Computed values

- ordered Sn0.2Ge0.8Se0.4Te0.6 (Cm, no. 8), (010) face, 8.2 Å slab: rSCAN (remark: doubtful) calculated minimum vertical band gap 0.870 eV
- wurtzite AlP: PBE0@PBE calculated minimum vertical band gap 3.808 eV [expt.: AlP (zincblende, F-43m): smallest direct gap = 3.63 eV (4 K, optical)]
- ordered InSe0.5S0.5 (R3m, no. 160), 2D slab, 2-layer: DFT (LDA) calculated minimum vertical band gap 1.040 eV
- ordered Rb0.5K0.5H (R-3m, no. 166), (11-20) face, 8.3 Å slab: DFT-r2SCAN calculated minimum vertical band gap 2.948 eV
- AlN: DFT-HSE06 calculated minimum vertical band gap 5.487 eV [expt.: band gap = 6.28 eV (wurtzite, 300 K)]
- ordered Hf0.5Zr0.5SSe (Cm, no. 8), 2D slab, 1L nanosheet: r2SCAN+D3(BJ) calculated minimum vertical band gap 1.090 eV
- 2H-InAs, (10-10) face, 14.9 Å slab: DFT-PBE calculated minimum vertical band gap 0.406 eV [expt.: InAs (wurtzite, P63mc): band gap = 0.44 eV (nanostructure, 300 K, polarized photocurrent spectroscopy)]
- o-HfO2 (Pca2_1, no. 29), (100) face, 5.2 Å slab: HSE06@PBE calculated minimum vertical band gap 5.845 eV [expt.: bulk HfO2 (phase not stated): smallest direct gap = 5.9 eV]